PBE run on Na3AlF6 in P21/c finished: density = 2.83 g/cm^3, energy relative to competing phases = -33 meV/atom, cohesive energy E_c = 4.48 eV per atom [lab value: density = 2.97 g/cm³ (α, cryolite)]
r²SCAN run on Zr3P in Cmcm finished: formation energy from the elements = -0.92 eV per atom
PBE run on BaSrSb2As in Fmmm finished: net spin moment = 0.00 μB per atom
PBE run on orthorhombic PdNiS2 in Pmmm finished: volume = 17.6 Å3/atom
PBEsol, fully quasi-harmonic run on monoclinic AlMgSiN3 in P21 finished: fully quasi-harmonic average linear thermal expansivity at 300 K using the PBEsol functional = 3.9 10⁻⁶/K
PBE run on LiBO2 in Pna21 finished: computed minimum direct band gap = 8.14 eV [lab value: LiBO2 (P21/c): optical gap = 7.56 eV (vacuum-UV transmission cutoff)]
r2SCAN+rVV10 run on tetragonal NiCa2N2 in I4/mmm finished: volume = 15.1 Å3/atom [lab value: volume = 15.56 Å³/atom (297 K, diffraction)]
r2SCAN+rVV10 run on Tl2OsBr6 in I4/mmm finished: max. atomic moment = 1.20 Bohr magnetons, μ_0M_s = 0.00 T
r²SCAN run on tetragonal Al2AuPd4Y in I4/mmm finished: density = 9.89 g/cm^3, energy relative to competing phases = -1 meV/atom, cohesive energy E_c = 4.81 eV per atom, DOS at E_F = 0.21 per eV per atom
r²SCAN run on tetragonal CoMnLaSi2 in P4/nmm finished: computed band gap E_g = 0.00 eV
r²SCAN run on tetragonal MnNaSb in P4/nmm finished: formation energy from the elements = -0.52 eV per atom
r2SCAN+rVV10 run on Zn(OH)2 in P212121 finished: formation energy from the elements = -1.30 eV per atom [lab value: formation enthalpy = -639.06 kJ/mol (epsilon)]
r²SCAN run on rhombohedral Gd4C2H2Se in R-3m finished: max. atomic moment = 6.95 Bohr magnetons, μ_0M_s = 0.00 T, energy of the lowest non-ferromagnetic order relative to the ferromagnetic state = -1 meV per magnetic atom
r2SCAN+U run on rhombohedral Fe2Mn3GeO8 in R3m finished: computed minimum direct band gap = 1.20 eV
r2SCAN+rVV10 run on diamond cubic Si in Fd-3m finished: B_0 = 98 GPa [lab value: bulk modulus = 97.8 GPa]
r2SCAN+U fit to orders, Monte Carlo run on CaMnO3 in Pnma finished: Néel point from a spin-model fit to magnetic orders = 48 K [lab value: Néel temperature = 117 K (G-type antiferromagnetic)]
HSE06 run on tetragonal Bi2HgPtNa2 in I-42d finished: computed band gap E_g = 0.00 eV
r2SCANh run on Hf3TiO8 in Fmm2 finished: formation energy from the elements = -3.68 eV per atom
diffusion Monte Carlo on cohesion (with LDA's fixed nodes) run on tetragonal BeCaPF in P4/nmm finished: diffusion Monte Carlo cohesive energy = 4.39 eV per atom
r2SCAN+U run on CsVMo2O8 in P-3m1 finished: max. atomic moment = 1.47 Bohr magnetons, μ_0M_s = 0.00 T, energy of the lowest non-ferromagnetic order relative to the ferromagnetic state = -2 meV per magnetic atom
r²SCAN run on monoclinic BiSbB2O6 in Pc finished: density = 5.57 g/cm^3, energy relative to competing phases = 50 meV/atom, cohesive energy E_c = 5.38 eV per atom
r²SCAN run on cubic NbScRa2O6 in Fm-3m finished: density = 7.87 g/cm^3, energy relative to competing phases = -76 meV/atom, cohesive energy E_c = 6.37 eV per atom
PBE run on trigonal Pd9Ca2B5 in P3m1 finished: volume = 15.3 Å3/atom
r2SCAN+U run on orthorhombic CoLiAsO4 in Cmcm finished: volume = 10.6 Å3/atom
r2SCAN+rVV10 run on tetragonal ZnTl4Rb4Te5 in I-4 finished: net spin moment = 0.00 μB per atom
HSE06 run on KScW2O8 in C2/c finished: computed band gap E_g = 4.65 eV
r²SCAN run on tetragonal Fe4Li2GeAs3 in P4mm finished: net spin moment = 0.00 μB per atom
r²SCAN run on orthorhombic Ti7Zr6B16 in Immm finished: volume = 11.2 Å3/atom
r²SCAN run on hexagonal BeLiNaF4 in P63 finished: r2SCAN-calculated ε_inf = 1.73
r²SCAN run on NaH in Fm-3m finished: density = 1.45 g/cm^3, energy relative to competing phases = -288 meV/atom, cohesive energy E_c = 1.99 eV per atom [lab value: density = 1.39 g/cm³ (relative density), cohesive energy = 91.8 kcal/mol (298 K)]
r2SCAN+rVV10 run on orthorhombic MnLi2Se2 in Ibam finished: density = 3.52 g/cm^3, energy relative to competing phases = 39 meV/atom, cohesive energy E_c = 3.61 eV per atom
r²SCAN run on trigonal FeC2N2 in P-31m finished: max. atomic moment = 3.39 Bohr magnetons, μ_0M_s = 0.00 T, energy of the lowest non-ferromagnetic order relative to the ferromagnetic state = -4 meV per magnetic atom